Computed values

Task: estimate the DFT (LDA) result for Co3Pt3Ni2(010) (Immm) (film thickness 9.3 Å).
Answer: net spin moment 1.0 μB/atom

Q: What does DFT (r2SCAN) give for ZrMn6Ge6(10-11) (P6/mmm) (film thickness 11.5 Å) (remark: doubtful)?
A: The E_vac − EF is 4.5 eV.

Q: What does DFT (PBEsol) give for TaOsSb (F-43m)?
A: The wavenumber of the lowest-lying optical phonon at the Brillouin zone centre (negative if imaginary) is 160.8 1/cm.

Task: estimate the r2SCAN+D3(BJ)-ATM result for phosphorus on the arsenic site (P_{As}) in Sc8CAs3S3 (R-3m) (1 out of 6).
Answer: near-Fermi-level density of states (DOS, window half-width ≈ 0.4 eV) 0.497 states/eV per atom

Task: estimate the hybrid DFT (HSE06) result for hexagonal Ga2S3.
Answer: theoretical largest energy gap near the Fermi level 2.904 eV and theoretical HOMO-LUMO energy gap ΔEHL 2.904 eV
In the lab, Ga2S3 (α, monoclinic, Cc) shows an optical gap of 3.44 eV.

Q: What does DFT (PBEsol) give for a neutral Ti vacancy (15-fold site) in Ti10CuSb5 (C2) (32-atom cell, from the pure elements)?
A: The formation energy is 1.9 eV.

Q: What does hybrid DFT (HSE06) give for magnesium on the calcium site (Mg_{Ca}) (next to 8 Au, 4 Bi and 2 Ca) in Ca2Au3Bi (P6/mmm) (8.33% Mg substitution) (remark: doubtful)?
A: The near-Fermi-level density of states (DOS, window half-width ≈ 0.4 eV) is 0.271 states/eV per atom.

Q: What does DFT (r2SCAN) give for a neutral arsenic vacancy defect (Vac_{As}) in HfAsO4F (C2/m) (28-atom supercell, referenced to the pure elements)?
A: The formation energy is 9.7 eV.

Task: estimate the DFT (PBEsol) result for the (110) surface of BaZn (Pm-3m) (11.3 Å film).
Answer: surface formation energy 0.5 J/m²

Q: What does DFT (r2SCAN) give for a neutral F interstitial in CsVF3 (Pm-3m) (30-atom cell) (remark: doubtful)?
A: The net μ_spin per cell is 0.001 Bohr magnetons and the maximum spin magnetic moment on a single atom is 2.454 Bohr magnetons.

Q: What does DFT (r2SCAN) give for a neutral gallium vacancy defect (Vac_{Ga}) in Fe3GaSn2 (P6/mmm) (36-atom supercell) (remark: doubtful: the moment doesn't fit the electron count, so bands are partly filled on this k-mesh)?
A: The theoretical HOMO-LUMO energy gap ΔEHL is 0.000 eV.

Task: estimate the GAM result for ZrPt2Se3Te3 (Cm).
Answer: near-Fermi-level density of states (DOS, window half-width ≈ 0.4 eV) 0.348 states/eV per atom

Q: What does MS-PBEl give for a neutral gold antisite on the palladium site (Au_{Pd}) (site 2 of 3) in Pd5AuAl6 (P2/m) (24-atom supercell, referenced to the pure elements) (remark: doubtful: it includes the strain energy of another functional's geometry)?
A: The formation energy is 1.0 eV.

Task: estimate the DFT (PBEsol) result for RbKNaSb(110) (F-43m) (film thickness 14.4 Å).
Answer: CBM depth below vacuum 1.8 eV

Q: What does MS-B86bl give for a neutral Mo-on-Ir antisite in ZrTiMoIr (F-43m) (32-atom cell)?
A: The near-Fermi-level density of states (DOS, window half-width ≈ 0.4 eV) is 0.764 states/eV per atom.

Q: What does mBJ give for Cd3SnSe4 (I-42m)?
A: The theoretical largest energy gap near the Fermi level is 1.659 eV and the theoretical HOMO-LUMO energy gap ΔEHL is 1.659 eV.

Task: estimate the OFR2 result for antimony on the selenium site (Sb_{Se}) (site 2 of 3) in TiMo3S5Se3 (Cm) (1 out of 6) (remark: doubtful: it includes the strain energy of another functional's geometry).
Answer: substitutional energy 2.0 eV

Task: estimate the mTASK result for TiIn(100) (Pmma) (film thickness 9.7 Å).
Answer: near-Fermi-level density of states (DOS, window half-width ≈ 0.2 eV) 0.890 states/eV per atom

Task: estimate the DD-r2SCANH result for Ge substituting for Bi in MnBi2S4 (I41/amd) (1 in 8) (remark: doubtful: the run may have ended in a false, metastable or unconverged electronic or spin state).
Answer: theoretical largest energy gap near the Fermi level 1.271 eV, theoretical HOMO-LUMO energy gap ΔEHL 0.000 eV and net μ_spin per cell 0.000 Bohr magnetons

Q: What does optB88-vdW give for zirconium on the calcium site (Zr_{Ca}) in CaRhGe3 (I4mm) (1 out of 5) (remark: doubtful: it includes the strain energy of another functional's geometry)?
A: The substitutional energy is 1.4 eV.

Q: What does DFT (PBEsol) give for lutetium on the cadmium site (Lu_{Cd}) in stannite-type Cu2CdGeTe4 (1 out of 4)?
A: The lattice parameter a is 6.174 angstrom, the lattice parameter c is 11.93 angstrom, the doped-site bond distance d_avg, averaged over the 4 nearest neighbours is 2.875 angstrom and the relative change in volume per atom is 1.405 %.

Task: estimate the hybrid DFT (HSE06) result for MnPd4Al5(110) (P4/mmm) (film thickness 8.5 Å) (remark: doubtful: it includes the strain energy of another functional's geometry).
Answer: surface formation energy 1.3 J/m²

Q: What does DFT (PBEsol) give for the (110) surface of Hf2CrIn (P4/mmm) (4.6 Å film)?
A: The average nearest-neighbour interatomic distance is 2.644 angstrom and the slab thickness between the outermost nuclei is 2.465 angstrom.

Task: estimate the DFT (r2SCAN) result for TiWSi(100) (Pnma) (film thickness 10.0 Å).
Answer: average nearest-neighbour interatomic distance 2.499 angstrom, slab thickness between the outermost nuclei 8.867 angstrom and shortest interatomic distance 2.393 angstrom

Task: estimate the DFT (r2SCAN) result for ScHf5N5 (P-1).
Answer: lattice parameter a 4.539 angstrom, unit cell dimension b 5.531 angstrom and lattice parameter c 6.362 angstrom

Task: estimate the GW (G0W0 from r2SCAN) result for tantalum on the niobium site (Ta_{Nb}) (site 1 of 2) in NbS3-I (1 out of 8).
Answer: theoretical largest energy gap near the Fermi level 0.978 eV and theoretical HOMO-LUMO energy gap ΔEHL 0.978 eV
Measurements on undoped NbS3 (P-1) find a band gap of 1.0 eV (photoconduction edge).

Q: What does HSEsol give for IrIn3(100) (Pnma) (film thickness 11.2 Å)?
A: The theoretical bandgap energy is 0.0 eV.
When bulk IrIn3 (P42/mnm) is measured, the band gap is 0 eV (metallic, no gap).

Q: What does v2-sregTM give for Sc2SbSe(001) (Pmmn) (film thickness 20.7 Å)?
A: The E_vac − EF is 4.5 eV.

Q: What does hybrid DFT (HSE06) give for macedonite (PbTiO3) (remark: doubtful: it relaxed to a cell whose proportions differ from the given one's by over 8%)?
A: The theoretical largest energy gap near the Fermi level is 3.211 eV and the theoretical HOMO-LUMO energy gap ΔEHL is 3.211 eV.

Task: estimate the DFT (PBEsol) result for a neutral Pt vacancy (site 2 of 2) in Ca4Pt3 (R-3m) (28-atom cell).
Answer: near-Fermi-level density of states (DOS, window half-width ≈ 0.4 eV) 0.413 states/eV per atom

Q: What does SevenNet-0+D3(BJ) (machine-learned potential) give for Ti3Ni2Pt2Bi4 (C2)?
A: The speed of sound (shear waves, polycrystal) is 1.398 km/s and the Debye temperature (elastic) is 171.5 K.

Task: estimate the DFT (r2SCAN) result for a neutral zinc vacancy defect (Vac_{Zn}) (next to 3 Se and 1 Te) in Cd4Zn2Se5Te (Cm) (36-atom supercell) (remark: doubtful: the moment doesn't fit the electron count, so bands are partly filled on this k-mesh).
Answer: net μ_spin per cell 1.135 Bohr magnetons and maximum spin magnetic moment on a single atom 0.337 Bohr magnetons